Computed values

Crystal	Symmetry	System	experimental value	Theory	Remark	Result
Na2Mg2AsP	P-4m2	-	-	r2SCAN	-	volume 21.8 Å³ per atom
Hg4MnSe4Te	I-4	-	-	PBEsol+DMFT	-	largest lasting moment of a d shell in the paramagnet 4.751 μB; largest instantaneous moment of a d shell 4.778 μB
Al5GaN5As	P1	under biaxial strain of -2.4% in the (001) plane	-	HSE06	-	volume 11.8 Å³ per atom
BiSbTe	Pnma	-	-	PET-MAD-S 1.6 (machine-learned potential)	-	lowest optical phonon at the zone centre (negative if imaginary) 23.53 cm⁻¹
Mn4Pd5	I4/mmm	-	-	PBEsol	not the ground state	density 9.659 g/cm³; mean distance to the nearest neighbour 2.686 Å; lattice constant a 8.334 Å; lattice constant c 3.722 Å; mean distance from the Pd site to its 8 nearest neighbours 2.711 Å
Ru4Pt	Immm	-	-	MS-B86bl	doubtful: it includes the strain energy of another functional's geometry	formation energy 0.04 eV per atom
SrFeSb2O6	R3	fixed CaFeSb2O6 cell	-	LDA+U	-	magnetic moment 0.40 μB per atom
Eu2CuAu3Pb4	C222	-	-	BEEF-vdW	-	density of states within about 0.2 eV of the Fermi level 0.535 states/eV per atom; spin polarisation near the Fermi level 35.77 %; largest spin moment on one atom 6.661 μB
AgPtAu6	I4/mmm	-	-	PBEsol	-	bulk modulus 179 GPa
S	C2/c	pressure: 6 GPa	-	PBEsol0	-	calculated smallest direct gap 3.626 eV
ScCuS2	R-3m	-	ScCuS2 (P3m1): smallest direct gap = 2.3 eV (optical absorption)	HSE06	-	calculated smallest direct gap 3.225 eV; hole mass (harmonic mean over directions) 0.470 m_e
WCuAl	Imma	-	-	PBEsol	-	volume 13.2 Å³ per atom